According to r2SCAN+D4, NbTiS6 (Pm, no. 6) has a ΔHf of -1.06 eV per atom.

At the DFT (r2SCAN) level, beryllium (Pm-3n, no. 223) shows a ΔHf of 0.11 eV per atom.

At the DFT (r2SCAN) level, Hf2CrMgN4 (I-4m2, no. 119) shows a largest atomic magnetic moment of 2.68 μB, a net magnetization of 0.39 T, a magnitude of the spin polarisation P at the Fermi energy of 6 % and an energy advantage of parallel spin alignment over the best alternative arrangement of 63 meV per magnetic atom.

At the DFT (r2SCAN) level, antimony telluroiodide (C2/m, no. 12) shows an effective mass of electrons of 0.28 mₑ.

At the DFT (r2SCAN) level, Pd2SrH5 (I4/mmm, no. 139) shows a ΔHf of -0.30 eV per atom.

At the DFT-PBEsol level, OsMn (P4/mmm, no. 123) shows a total magnetic moment per atom of 0.00 μ_B/atom.

At the DFT (r2SCAN) level, MgSr2Si (P4/nmm, no. 129) shows a total magnetic moment per atom of 0.00 μ_B/atom.

According to DFT (r2SCAN), CdLu2S4 thiospinel has a theoretical band-gap energy of 1.56 eV. Measurements on CdLu2S4 (Fd-3m) find a band gap of 2.5 eV (powder, 300 K, optical).